Calculated properties

Q: What does DFT-HSE06 give for monoclinic Zn3WO6 (C2/c)?
A: The calculated min. direct gap is 4.24 eV and the calculated band gap with SOC is 4.03 eV.

Task: estimate the DFT-r2SCAN result for the (118) surface of tetragonal ZrGa2 (I4_1/amd).
Answer: surface formation energy 1.42 J/m2

Q: What does DFT-r2SCAN give for Dy2CF2 (P-3m1) (face: (0 0 1))?
A: The {001} Wulff area fraction is 53 %.

Task: estimate the DFT-HSE06 result for Sr2CdTeO6 (P21/c).
Answer: calculated E_g 3.53 eV
Measurements on Sr2CdTeO6 (P21/c) find a band gap of 3.8 eV (powder, diffuse reflectance).